Computed values

| formula | space group | case | theory | remark | result | experiment |
|---|---|---|---|---|---|---|
| Cs6OSe2 | P-3m1 | on the lattice of Rb6OSe2 | PBEsol | - | electron effective mass 0.51 m_0 | - |
| CoCuSe₄Sn | #74 | - | HSEsol | - | calculated E_g 0.67 eV | - |
| 6H-zinc sulfide | - | - | PBEsol | - | atomic volume 19.2 Å^3/atom | ZnS (16-layer polytype, P63mc): volume 19.78 Å³/atom (diffraction) |
| NbS₉TeW₄ | #160 | - | r2SCAN+D3(BJ) | - | DOS within ~0.4 eV of E_F 0.171 states/eV per atom | - |
| Li₄Sc₃Te₈Y | #12 | - | PET-OMat-S (machine-learned potential) | - | atomic volume 26.6 Å^3/atom | - |
| BrCdClFK | #1 | - | PBEsol | - | electron effective mass 0.44 m_0 | - |
| In₃Na | #221 | - | SevenNet-l3i5 (machine-learned potential) | - | bulk modulus B 24 GPa | - |
| N₄Ti₃V | #65 | -2.25% biaxial strain in the (001) plane, other dimensions held | r2SCAN | - | average nearest-neighbor distance 2.056 Å; minimum first-shell coordination distance d_min of Ti 2.057 Å; maximum first-shell bond length around titanium 2.085 Å | - |
| C₄H₁₂Al₂B₁₂Cl₁₂ | #14 | - | HSE06+D3 | - | lattice constant a 8.954 Å; b 10.42 Å; unit-cell parameter c 14.22 Å; theoretical density 1.687 g/cm³; average nearest-neighbor distance 1.521 Å; lattice angle β of the conventional cell 96.84 ° | a = 8.907, b = 10.447, c = 14.033 Å (single crystal, 100 K, single-crystal X-ray diffraction, on the paper's own axes) |
| HgPb₅Se₆ | #12 | -0.75% biaxial strain in the (001) plane | PBEsol | doubtful: the gap is so narrow that the bands may be crossed or inverted | calculated E_g 0.05 eV | - |
| Al₅InP₆ | #21 | -2.25% biaxial strain in the (001) plane | LDA | - | calculated direct gap E_g,dir 1.619 eV | - |
| PdNi2 | C2/m | - | LDA | - | DOS within ~0.2 eV of E_F 1.679 states/eV per atom; spin polarization near the Fermi level -80.56 %; max. atomic spin moment m_s 0.728 μB | - |
| AgBa₂O₄Y | #123 | - | LDA | - | calculated E_g 1.82 eV | - |
| In₂Ta₃Zr₃ | #107 | on the lattice of Ta3Nb3In2 | HSE06 | - | calculated E_g 0.00 eV | - |
| NiCu2Al3 | P4/mmm | on the lattice of AuCu2Al3 | r2SCAN | - | calculated E_g 0.00 eV | - |
| BaF₆Re | #148 | - | DD-RSH-CAM | - | magnetic moment 0.38 μB/atom | - |
| AlFeRu₂ | #225 | - | r2SCAN | not the ground state; without LO-TO splitting | top zone-centre optical mode 342 1/cm | - |
| TiW2O8 | P-3m1 | on the lattice of ZrW2O8 | r2SCAN+D3(BJ) | doubtful: it relaxed to a cell whose proportions differ from the given one's by over 8% | hole effective mass (harmonic mean over directions) 3.608 m_0 | - |
| N₂ScY | #5 | -2% biaxial strain in the (010) plane | PBEsol | - | atomic volume 12.4 Å^3/atom | - |
| Ni₂SiZr | #194 | - | SevenNet-l3i5 (machine-learned potential) | without LO-TO splitting | top zone-centre optical mode 352 1/cm | - |
| Rb₂S₄SrZn₂ | #12 | - | RS-DDH | - | calculated direct gap E_g,dir 3.939 eV | - |
| GaIr₇ | #225 | - | HSE06 | doubtful | DOS within ~0.2 eV of E_F 0.712 states/eV per atom | - |
| As₄In₇Sb₃ | #146 | - | r2SCAN | - | bulk modulus B 50 GPa | - |
| IrRbS₂ | #194 | - | HSE06 | - | C13 40.47 GPa; C33 96.27 GPa; C44 33.81 GPa; Voigt-Reuss-Hill Poisson ratio ν_VRH 0.262; speed of sound (longitudinal, polycrystalline) 4.460 km s⁻¹; S-wave velocity of the polycrystalline material 2.534 km s⁻¹ | - |
| Cu₄Sc₃Si₄ | #71 | - | r2SCAN | - | lattice constant a 3.945 Å; b 6.392 Å; unit-cell parameter c 13.05 Å; theoretical density 5.061 g/cm³; average nearest-neighbor distance 2.498 Å | - |
| RuRhNi2Cu8 | I4/mmm | - | optB88-vdW | doubtful | magnetic moment 0.05 μB/atom | - |
| In₇Te | #225 | -1.5% uniaxial strain along [110] | LDA | doubtful: the k-mesh, or the interpolation on it, may be too coarse | DOS within ~0.2 eV of E_F 0.377 states/eV per atom | - |
| C₂H₆Zn | #14 | at 1 GPa | rVV10 | - | calculated direct gap E_g,dir 4.283 eV | - |
| InGa2AlP4 | I-4 | - | SCAN | - | hole effective mass (harmonic mean over directions) 0.262 m_0 | - |
| Zr3NbTi2Ge4 | Amm2 | +1.6% biaxial strain in the (100) plane, other dimensions held | r2SCAN | - | power reflection coefficient at 589 nm 49.76 %; refractive index at 589 nm 3.413; k at 589 nm 2.775; refractive index at 193 nm 2.019; k at 193 nm 2.770 | - |
| C2HgN2 | I-42d | at 6 GPa | HSE06+D3 | - | electron effective mass 1.06 m_0 | - |
| manganese telluride | #194 | - | HSEsol | not the ground state | magnetic moment 2.31 μB/atom | - |